Calculated properties

formula & space group & case & functional & energy of formation [eV per atom] & experiment \\
\hline
Ti$_5$ZrON$_5$ & Cm, #8 & NSP calculation & DFT-r2SCAN & -2.05 & - \\
Sr$_3$Sn$_4$Sb (strontium tin antimonide) & I4/mcm, #140 & - & r2SCAN+rVV10 & -0.77 & - \\
La$_3$InTe$_2$ (lanthanum indium telluride) & Immm, #71 & - & r2SCAN+rVV10 & -1.43 & - \\
ZrSi$_2$O$_6$ & C2/c, #15 & - & DFT-r2SCAN & -3.21 & - \\
Sr2FePdO6 & I4/m & - & DFT-r2SCAN & -1.92 & - \\
BaSeF & C2/m, #12 & - & r2SCAN+rVV10 & -2.95 & - \\
Nd$_4$O$_4$Se$_3$ & Amm2, #38 & - & r2SCAN+rVV10 & -3.06 & - \\
rhombohedral P & - & - & vdW-DF3-opt2 & 0.01 & P (phase not stated): formation enthalpy = -4.2 kcal/mol (relative to solid P4) \\
Zr-Cu-Al compound ZrCu$_2$Al$_5$ & I4/mmm, #139 & - & DFT-r2SCAN & -0.37 & - \\
ScNb$_2$O$_6$ (scandium niobium oxide) & P2$_1$/c, #14 & - & DFT-r2SCAN & -3.12 & - \\
InCu$_2$BS$_4$ & I$\bar{4}$, #82 & - & r2SCANh & -0.56 & - \\
Bi$_2$OSe$_2$ & P4/nmm, #129 & - & HSE06+D3 & -0.68 & - \\
SrZn$_2$As$_2$ (strontium zinc arsenide) & Pnma, #62 & - & DFT-r2SCAN & -0.79 & - \\
Ca$_7$PdPt$_{24}$O$_{48}$ (calcium palladium platinum oxide) & Cmmm, #65 & - & DFT-PBEsol & -1.07 & - \\
HfLaSbO$_6$ & P312, #149 & - & r2SCAN+rVV10 & -3.00 & - \\
AlSiP$_3$ & Pnma, #62 & - & r2SCAN+rVV10 & -0.39 & - \\
Ga$_3$Cu$_3$Te$_4$Se$_2$ & C2, #5 & - & DFT-r2SCAN & -0.41 & - \\
Ti$_2$Rh$_6$B (titanium rhodium boride) & Fm$\bar{3}$m, #225 & - & DFT-r2SCAN & -0.73 & - \\
Zr$_{16}$Al$_4$CN$_{12}$ & P6$_3$mc, #186 & NSP calculation & DFT-r2SCAN & -1.50 & - \\
Ru$_{32}$Mg$_{31}$GeP$_{32}$ & Cm, #8 & - & DFT-r2SCAN & -0.68 & - \\
Sr14Sn3As12 & R3 & - & DFT-r2SCAN & -1.23 & - \\
BaLa$_2$MgO$_5$ (barium lanthanum magnesium oxide) & Immm, #71 & - & DFT-r2SCAN & -3.31 & - \\
Cr$_2$ThSi$_2$C & P4/mmm, #123 & - & DFT-r2SCAN & -0.45 & - \\
rocksalt MgO & - & NSP calculation & DFT-r2SCAN & -2.97 & MgO (Fm-3m): formation enthalpy = -601.7 kJ/mol, or -3.118 eV/atom (298 K, Kubaschewski thermochemical tables) \\